Calculated properties

Formula; Space group; System; Functional; Remark; Result; experiment
MoSiC2; P6_3mc; neutral Va_{Si} center, simulation box of 32 atoms; DFT (LDA); -; density of states within about 0.4 eV of the Fermi level 0.390 states/eV per atom; -
Li5ScN2Te; P4/mmm; Co_{Sc} center, substituted fraction x = 1/4; optB88-vdW; -; "density of states within about 0.4 eV of the Fermi level 0.150 states/eV per atom; spin polarisation near the Fermi level -17.95 %; net spin moment of the cell 3.699 μB; largest spin moment on one atom 2.109 μB"; -
Ta2CP; P4/mmm; -; DFT-PBEsol; -; density of states within about 0.4 eV of the Fermi level 0.452 states/eV per atom; -
niobium diselenide; P6_3/mmc; -; PBE+D3(BJ); -; density of states within about 0.4 eV of the Fermi level 0.591 states/eV per atom; -
tetragonal BaNi2P4; -; neutral Va_{Ba} center, simulation box of 28 atoms; DFT-PBEsol; -; density of states within about 0.4 eV of the Fermi level 0.431 states/eV per atom; -
MoVS4; P-6m2; P_{S} center (next to 3 Mo), substituted fraction x = 1/16; vdW-DF; -; "density of states within about 0.4 eV of the Fermi level 0.386 states/eV per atom; spin polarisation near the Fermi level -24.22 %; net spin moment of the cell 3.325 μB; largest spin moment on one atom 0.895 μB"; -
germanium; -; -; GFN1-xTB (tight binding); -; "density of states within about 0.4 eV of the Fermi level 0.062 states/eV per atom; shear modulus (Hill average) 32.85 GPa; Young's modulus (Hill average) 85.13 GPa; elastic constant C11 104.0 GPa; elastic constant C12 52.20 GPa; elastic constant C44 38.52 GPa"; shear modulus 53.82 GPa (298 K, quasi-isotropic), Young's modulus 141 GPa (single crystal), C11 126 GPa (diamond structure, 298 K), C12 48.26 GPa (diamond, single crystal, 298 K), C44 67.1 GPa (at room temperature, by ultrasonic waves, on a single crystal)
TiAl2; Cmmm; Ta_{Ti} center, substituted fraction x = 1/12; DFT-r2SCAN; -; density of states within about 0.4 eV of the Fermi level 0.424 states/eV per atom; -
Hf4Ti3IrSi8; Pm; neutral Va_{Si} center (site 6 of 8), simulation box of 32 atoms; DFT-r2SCAN; -; density of states within about 0.4 eV of the Fermi level 0.413 states/eV per atom; -
BaZrAl4Ge4; P2/m; -; RPBE; doubtful: the k-mesh, or the interpolation on it, may be too coarse; density of states within about 0.4 eV of the Fermi level 0.379 states/eV per atom; -
LiAg; P4/mmm; -; DFT-PBEsol; doubtful; density of states within about 0.4 eV of the Fermi level 0.266 states/eV per atom; -
WTi3O8; Cmmm; -; DFT (LDA); doubtful; density of states within about 0.4 eV of the Fermi level 0.503 states/eV per atom; -
ZrTiN2; P4/mmm; -; DFT-PBE; -; density of states within about 0.4 eV of the Fermi level 0.426 states/eV per atom; -
Nb2Cr2CN; P21/m; neutral Cr vacancy (next to 1 C), 24-atom cell; r2SCAN+rVV10; -; density of states within about 0.4 eV of the Fermi level 0.449 states/eV per atom; -
hafnium trialuminide; Fmmm; -; DFT-r2SCAN; -; density of states within about 0.4 eV of the Fermi level 0.278 states/eV per atom; -
Hf4C3N; Pm-3m; neutral N_{C} center, simulation box of 32 atoms; DFT-r2SCAN; -; density of states within about 0.4 eV of the Fermi level 0.171 states/eV per atom; -